Computed values

formula	symmetry	case	observed	functional	calculated band gap [eV]
CaSn₄Se₆(100) slab	Cmm2	8.7 Å thick	-	HSE06	0.0
MgPd₃Cu₂	P-3m1	-	-	r²SCAN+SOC	0.0
CsSrBiBr₆	P312	-	-	HISS	4.8
BaCu₈P₄	P-1	-	-	r2SCAN	0.0
Pd₄Au₂Cu₅	C2/m	-	-	OFR2	0.0
Y₂AuCuSi₂(11-20) slab	P-6m2	4.2 Å thick	-	HSE12	0.9
BaPdGe₃	-	film, in (100) orientation,, around 9 Å in thickness	-	PBEsol	0.0
RbCaH3	Pm-3m	-	-	PBEsol	3.0
GeI₂	P-3m1	2D slab, 4-layer	-	HSE12s	2.6
La₃Cu₄P₄O₂(101) slab	I4/mmm	7.9 Å thick	-	HSE06	0.0
HfAgCuIn	F-43m	-	-	LDA	0.0
Mn₂CoZn	-	film, in (110) orientation,, around 8 Å in thickness	-	PBEsol+DMFT	0.0
MgCuAs	P3m1	-	-	AM05	0.0
Mg₄ScTi₃Rh₄Pt₄	P-42m	-	-	r2SCAN	0.0
MgLa₂Y(100) slab	I-4m2	7.4 Å thick	-	HSE06	0.0
Pd₆Ge₂Sb	P-62m	-	-	HSE06	0.0
Ti2InN	R3m	(11-20) surface, 6.1 Å film	bulk Ti2InN (Cr2AlC type, P63/mmc): band gap = 0 eV (a metal, no gap)	HISS	0.0
SrAg2GaS4	I-42m	-	-	HISS	0.0
InAl₂P₂As	P6₃mc	-	-	HISS	1.8
Hf2NbC3	P-3m1	(10-10) surface, 5.6 Å film	-	vdW-DF3-opt2	0.0
Te2Se	R3m	sheet, 1 layer	-	vdW-DF-C09	0.8
CaAgSb	Pnma	-	-	PBEsol0	1.0
TaW₃Mo₂	P4/mmm	-	-	HSE06	0.0
MgCd₂Te₃(010) slab	Cc	6.9 Å thick	-	r2SCAN	2.3
YbPtGe(010) slab	Pnma	8.7 Å thick	bulk YbPtGe (Pnma): band gap = 0 eV (a metal, no gap)	HSE06	0.0
RbScTe₂(11-20) slab	P6₃/mmc	8.5 Å thick	-	HSE06	2.2
In₂GaB₇N₁₀	P1	-	-	r2SCAN	2.9
stannite Cu₂CdSiTe₄(100) slab	-	15.2 Å thick	-	LDA	0.6
Sr₂Pb₄I₅Br₇	Pm	-	-	DD-r²SCANH	3.9
Ti₅WRu₆(001) slab	Immm	19.4 Å thick	-	HSE06	0.0
InAl₄PSb₄(100) slab	I-4	14.4 Å thick	-	HSE06	1.0
PdNi₂InSb(11-20) slab	P3m1	6.3 Å thick	-	r2SCAN	0.0